Simulation summary

We ran PBE+D3 on monoclinic Sb4SeS3I4 (#6) (remark: doubtful) and found that its orientationally averaged effective hole mass (harmonic average) is 0.930 m₀.
When the neutral Vac_Be defect in hexagonal beryllium selenide (BeSe) (#186) (-3% biaxial (0001) strain, 36-atom supercell, Se-rich conditions) is calculated with DFT-PBE (remark: doubtful: it includes the strain energy of another functional's geometry), the formation energy is 1.47 eV.
When rhombohedral GaScAl2O6 (#146) is calculated with DFT-PBE, the average electron effective mass is 0.44 m₀.
We ran PBE+D3(BJ) on a (100) slab of orthorhombic Al3P2As (#44) (7.8 Å slab) (remark: doubtful: it includes the strain energy of another functional's geometry) and found that its surface energy per unit area is 1.07 J m-2.
As measured, bulk KCl (Fm-3m) has a band gap of 8.5 eV. When a (110) slab of sylvite (muriate of potash) (15.8 Å slab) is calculated with DFT-PBE, the calculated electronic band gap is 4.35 eV.
We ran PET-OMat-S (machine-learned potential) on monoclinic CdHgSTe (#8) and found that its Voigt–Reuss–Hill shear modulus is 10.40 GPa, its Young's modulus (Voigt–Reuss–Hill average) is 28.58 GPa, its ν_VRH is 0.374, its longitudinal wave speed cL in a polycrystal is 2.884 km/s, its transverse sound velocity vt of the polycrystalline aggregate is 1.294 km/s and its Debye temperature from elastic wave velocities is 137.5 K.
When a (001) slab of monoclinic KSbO2 (#15) (9.2 Å slab) is calculated with PBE+D3(BJ) (remark: doubtful: it includes the strain energy of another functional's geometry), the surface energy per unit area is 0.48 J m-2.
When monoclinic ordered Ge0.5Si0.5P (#8) is calculated with DFT-PBEsol, the density of electronic states g(E) within roughly 0.2 eV on either side of the Fermi level is 0.194 states/eV per atom, the Fermi velocity averaged over the Fermi surface is 13.10 10⁵ m/s, the Voigt–Reuss–Hill shear modulus is 64.44 GPa and the Young's modulus (Voigt–Reuss–Hill average) is 158.5 GPa.
We ran revTPSS on a (010) slab of orthorhombic Sc3InAlN5 (#44) (9.0 Å slab) and found that its conduction band minimum below the vacuum level is 2.93 eV.
When a neutral Mo vacancy (site 1 of 2) in W2Mo3N5 (P-6m2) (40-atom cell) is calculated with DFT-PBEsol, the density of electronic states g(E) within roughly 0.4 eV on either side of the Fermi level is 0.487 states/eV per atom.
When the neutral Vac_C defect (site 1 of 4) in monoclinic ordered Sn2.5Ge0.5C2 (#8) (30-site supercell) is calculated with DFT (LDA), the density of electronic states g(E) within roughly 0.4 eV on either side of the Fermi level is 0.188 states/eV per atom.
When the (010) surface of ScNbSi2 (Pmn21) (13.9 Å film) is calculated with vdW-DF, the ionisation energy is 1.95 eV.
When monoclinic Ti4Nb2C3N3 (#6) is calculated with PET-OMAD-S (machine-learned potential), the ΔEf is -1.29 eV/atom.
When monoclinic Mg2Cd4Te5S (#8) is calculated with PET-MAD-S 1.6 (machine-learned potential), the atomic volume is 32.6 A^3/atom.
We ran DFT-PBE on a (110) slab of cubic potassium tetrahydridoborate (#216) (11.9 Å slab) and found that its ionisation energy is 6.46 eV.
We ran DFT-PBE on a (111) slab of fluorite-type PtIn2 (3.7 Å slab) (remark: doubtful: it includes the strain energy of another functional's geometry) and found that its surface energy per unit area is 0.68 J m-2.
We ran DFT-PBEsol on a (11-20) slab of trigonal ordered Cd0.5Zn0.5S (#156) (7.9 Å slab) and found that its surface energy per unit area is 0.36 J m-2.
We ran MACE-MPA-0 (machine-learned potential) on Ga2YInAl2N6 (Cm) and found that its ΔEf is -0.57 eV/atom.
When a neutral H interstitial in Re2RuPtSi2 (Pmn21) (24-atom cell) is calculated with vdW-DF2, the density of electronic states g(E) within roughly 0.4 eV on either side of the Fermi level is 0.548 states/eV per atom.
We ran DFT-PBEsol on the (001) surface of PbWS4 (I41/a) (15.5 Å film) and found that its ionisation energy is 6.05 eV.
When monoclinic ordered Al0.5Ga1.5O3 (#8) is calculated with DFT-PBEsol, the atomic volume is 10.2 A^3/atom.
We ran rVV10 on triclinic GeAs5Te9 (#1) (dopants on nearby sites) and found that its E(pair) − E(isolated defects) is -0.068 eV.
When a (10-10) slab of hexagonal zirconium(III) nitride (ZrN) (#194) (8.2 Å slab) is calculated with DFT-PBEsol, the mean NN distance is 2.230 Å, the film thickness (nucleus to nucleus) is 6.702 Å and the shortest nearest-neighbor distance is 2.168 Å.
We ran MACE-MPA-0 (machine-learned potential) on Ti12AlIn3N4 (Im-3m) and found that its Voigt–Reuss–Hill shear modulus is 77.74 GPa, its Young's modulus (Voigt–Reuss–Hill average) is 193.9 GPa, its largest normal-mode wavenumber at the simulation cell's Brillouin-zone center is 448.8 cm⁻¹, its ΔH_mix relative to Ti3AlN (Pm-3m) and Ti3InN (Pm-3m) is 1.171 meV per atom, its ν_VRH is 0.247 and its longitudinal wave speed cL in a polycrystal is 6.393 km/s.